First-principles data

[evGW0@r²SCAN] rhombohedral platinum(IV) sulfide (R-3m), -3.6% biaxial (0001) strain at constant perpendicular cell length: computed band gap = 1.06 eV; vs expt.: unstrained PtS2 (P-3m1): band gap 0.95 eV
[HSE06] Nb3CuN (Pm-3m), on the lattice of Nb3AuN: computed band gap = 0.00 eV
[HSE06] orthorhombic InIr2Y2 (Immm): computed band gap = 0.00 eV
[HISS+SOC] Sr2YScAg2Se6 (Cm): computed band gap = 1.62 eV
[DD-RSH-CAM] Zn2Mg2SeTe3 (R3m), on the lattice of Cd2Mg2SeTe3: computed band gap = 2.47 eV
[r2SCAN] hexagonal Au2HgScSi2 (P-6m2), (0001)-plane biaxial strain: +1.5%: computed band gap = 0.00 eV
[HSE06] rhombohedral BiNbO6Sr2 (R-3): computed band gap = 3.04 eV
[PBEsol] cubic Cl6Rb2Ta (Fm-3m): computed band gap = 0.00 eV
[SCAN] Ba3STe2 (I4/mmm): computed band gap = 1.90 eV
[HSEsol+SOC] AgYAl4 (Immm), on the lattice of MgYAl4: computed band gap = 0.00 eV
[HSE06] tetragonal AgClSSr (P4/nmm), uniaxial [001] strain of +2.4%, laterally clamped: computed band gap = 2.07 eV
[r2SCAN] tetragonal AgTiZr (I4mm), uniaxial strain ∥ [100]: +2%: computed band gap = 0.00 eV
[r²SCAN+SOC] tetragonal CaMg2Pt3 (P4/mmm), fixed CaMg2Au3 cell: computed band gap = 0.00 eV
[EV93] monoclinic Ba4LuO10Y3 (Cm), (010)-plane biaxial strain: -2%: computed band gap = 3.23 eV
[HSE06] tetragonal As2HfPdSr (I-4m2), fixed SrHfNiAs2 cell: computed band gap = 0.29 eV
[PBEsol+U] Ba3Sc2Cu2O5S2 (I4/mmm), -0.75% uniaxial strain along [001]: computed band gap = 2.26 eV; vs expt.: unstrained Ba3Sc2Cu2O5S2 (I4/mmm): band gap 3.27 eV (powder, diffuse reflectance)
[HISS] monoclinic AgO3Se (P21/m): computed band gap = 2.64 eV
[r²SCAN+rVV10] orthorhombic Fe2O5Sr3 (Immm), at 2 GPa: computed band gap = 0.00 eV
[PBEsol] half-Heusler GePtTi (F-43m), (001)-plane biaxial strain: +0.8%: computed band gap = 0.84 eV
[DSH] rhombohedral H4La2S (R-3m): computed band gap = 3.27 eV
[HSE06] AgCd2GaSe3S (Cm): computed band gap = 1.60 eV
[PBEsol+DMFT] trigonal MnTe4Ti (P-3m1), +2.25% [11-20]/[0001] shear strain: computed band gap = 0.00 eV
[HISS] hexagonal B2Ba3O12Ti3 (P-62m), (0001)-plane biaxial strain: -0.8%: computed band gap = 4.45 eV
[HISS] monoclinic AlPd5 (C2/m), fixed Pd5Sn cell: computed band gap = 0.00 eV